Simulation summary

[BEEF-vdW] Cu1 In1 La2 [Fm-3m]: volume per atom = 29.0 Å3/atom
[DFT (LDA)] Ag1 Ir1 Te4 [P2/m], 1 GPa: volume per atom = 24.5 Å3/atom
[DFT-r2SCAN] C49-titanium disilicide, ε_[001] = +3%, uniaxial: volume per atom = 14.4 Å3/atom [experimental value: unstrained TiSi2 (Fddd): volume 14.14 Å³/atom (diffraction)]
[DFT (LDA)] 1T-tin disulfide: volume per atom = 21.6 Å3/atom
[optPBE-vdW] Cl1 H1 O1 Rb2 [P21/m]: volume per atom = 24.6 Å3/atom
[GAM] Ca2 N1 P1 Sr1 [P4/mmm]: volume per atom = 23.4 Å3/atom
[DFT-PBEsol] Al1 As4 Ga4 P1 [R3m], -0.75% (0001) biaxial strain: volume per atom = 21.9 Å3/atom
[DFT-r2SCAN] GaAl3AsSb3 [P3m1]: volume per atom = 27.8 Å3/atom
[DFT-PBEsol] Al4 Er1 Nb1 [F-43m]: volume per atom = 17.4 Å3/atom
[MACE-MPA-0 (machine-learned potential)] Bi2 O6 Sr1 Zr1 [R-3]: volume per atom = 16.9 Å3/atom
[HSE06+D3] SeAsPO6F2 [P3]: volume per atom = 13.8 Å3/atom
[DFT-r2SCAN] Ti2GeSi [Pmma]: volume per atom = 17.5 Å3/atom
[LAK] Hf1 Te1 [P-6m2], 2 GPa: volume per atom = 23.6 Å3/atom
[DFT-r2SCAN] V2B3 [Cmcm], -1% biaxial strain in the (001) plane: volume per atom = 8.1 Å3/atom [experimental value: unstrained V2B3 (Cmcm): volume 8.41 Å³/atom (diffraction)]
[DFT-r2SCAN] Al4 Ga1 In3 La2 [Amm2]: volume per atom = 23.3 Å3/atom
[PBEsol+D3(BJ)] As1 Mg4 P2 Rb1 [P4/mmm], ε_[100] = +2.4%, uniaxial: volume per atom = 23.7 Å3/atom
[DFT-PBEsol] B1 Cu2 In1 Se1 Te3 [P1]: volume per atom = 23.9 Å3/atom
[DFT-PBEsol] C2 Hf1 Si1 [P63mc], 7.5 GPa: volume per atom = 12.5 Å3/atom
[DFT-PBEsol] F6 Hg1 Zr1 [R-3]: volume per atom = 18.8 Å3/atom
[DFT-PBEsol] gadolinium oxide [R-3c]: volume per atom = 15.0 Å3/atom [experimental value: Gd2O3 (Ia-3): volume 15.70 Å³/atom (diffraction)]
[DFT-r2SCAN] InSeO3F [P21/m]: volume per atom = 15.0 Å3/atom
[PET-OMAD-S+D3(BJ) (machine-learned potential)] CO2 [Pa-3]: volume per atom = 14.7 Å3/atom [experimental value: volume 14.82 Å³/atom (150 K, diffraction)]
[PET-OMat-S (machine-learned potential)] FeGa2Al6 [P-62m]: volume per atom = 15.9 Å3/atom
[DFT-r2SCAN] C3 Ca3 Se1 [P-6m2], ε_[0001] = -2.25%, uniaxial: volume per atom = 18.7 Å3/atom
[DFT-PBEsol] Ga1 Pt1 Sr1 Zn2 [Imm2]: volume per atom = 19.7 Å3/atom
[HISS] Ag1 Al1 Te4 Zn2 [I-42m]: volume per atom = 29.5 Å3/atom
[rev-vdW-DF2] molybdenum mononitride [Pnma]: volume per atom = 10.0 Å3/atom [experimental value: MoN (P63mc): volume 10.01 Å³/atom (diffraction)]
[r2SCAN+SOC] Hf1 Zr2 [P6/mmm], -0.5% (0001) biaxial strain: volume per atom = 22.4 Å3/atom
[AM05] Ge1 Si1 [Fmmm]: volume per atom = 22.8 Å3/atom
[PET-MAD-S 1.6+D3(BJ) (machine-learned potential)] Ca1 Cs2 H4 [I4/mmm]: volume per atom = 22.9 Å3/atom
[AM05+U] Sb1 Sc2 Se1 [R-3m]: volume per atom = 22.0 Å3/atom
[r2SCAN+SOC] Ga1 In1 Zr4 [C2/m]: volume per atom = 21.4 Å3/atom